Computed values

compound  symmetry  system  functional  remark  result  measured
TlCuO  No. 119  temperature: 900, bands: hse06, carriers: electrons, doping: 19  AMSET without the carriers' screening of phonons (r2SCAN's bands fitted to HSE06's, with spin-orbit coupling)  -  n-type Seebeck coefficient S (10¹⁹ cm⁻³, 900 K, AMSET) -437 μV K⁻¹; AMSET-calculated power factor (PF) at 900 K, maximised over electron concentration 8.8 μW/(cm K²); (S²σ)_max along the best-performing axis (n-type, T = 900 K, AMSET) 20.6 μW/(cm K²); ratio of the maximum n-type power factor along the best axis to the worst-axis power factor at the same carrier concentration (AMSET, 900 K) 5.9; maximum n-type thermoelectric figure of merit at 900 K for an assumed κL 0.52  -
SiO₂  No. 113  -  DFT (r2SCAN)  without LO-TO splitting  maximum zone-center phonon frequency (no LO-TO splitting) 1257 cm-1  SiO2 (P42/mnm): highest zone-centre phonon = 966.2 cm⁻¹ (Raman)
Cu5Ga3Al2Se9S  C2  (103) surface  DFT (r2SCAN)  -  surface energy 0.46 J m-2  -
NaTaO₃  No. 161  -  DFT (r2SCAN)  -  optical dielectric constant 4.60; frequency of the lowest Γ-point optical mode 77 cm-1; frequency of the highest optical mode at the Γ point (LO–TO splitting included) 953 cm-1; mean polar phonon frequency 107 cm-1  -
Ba₄Mg₂B₃C₉O₁₅N₉  No. 146  gap: HSE06, wavelength: 589, thickness: 500  r2SCAN with independent particles and HSE06's gap, at long wavelengths  -  static refractive index in the independent-particle approximation 1.80; independent-particle birefringence Δn in the long-wavelength limit 0.264  -
Ti4V2O13  C2/c  -  r2SCAN+rVV10  -  net spin moment 0.00 μB/atom  -
(10-11) Tl₃Au₅S₄ surface  No. 166  -  DFT (r2SCAN)  -  surface energy 0.14 J m-2  -
Y₂Hf₂O₇ pyrochlore  -  -  PBE0  -  cell volume per atom 13.0 A^3/atom  -
Mo7Si  Pm-3  -  isotropic Eliashberg theory in PBEsol  -  isotropic Eliashberg Tc 10.1 K  -
inverse trirutile Cr₂WO₆  No. 136  -  r2SCAN+U  -  theoretical density 6.81 g/cm3; decomposition energy ΔEd (compound minus competing phases) -19 meV atom⁻¹  density = 6680 kg/m³, or 6.68 g/cm³
HgI  P63/mmc  -  HSE06+D3  -  cell volume per atom 35.8 A^3/atom  HgI (I4/mmm): volume = 34.92 Å³/atom (150 K, diffraction)
SrZnGaSi₅As₂  No. 156  -  DFT (r2SCAN)  -  cell volume per atom 21.9 A^3/atom  -